Calculated properties

Ba1 I3 Tl1 (R3c) was studied in HSEsol, where its net magnetic moment μ equals 0.00 μB per atom.
Measurements on NaZnSb (P4/nmm) find a volume of 24.61 Å³/atom (diffraction). Within r2SCAN, NaZnSb (sodium zinc antimonide) (P4/nmm) is found to have a cell volume per atom of 24.2 Å³ per atom.
Cs1 Cu1 Na1 S3 (C2) was studied in r2SCAN, where its mass density equals 2.91 g/cc and its cohesion energy equals 3.18 eV/atom.
Ca1 H4 Rb2 (I4/mmm) was studied in PBE, where its net magnetic moment μ equals 0.00 μB per atom.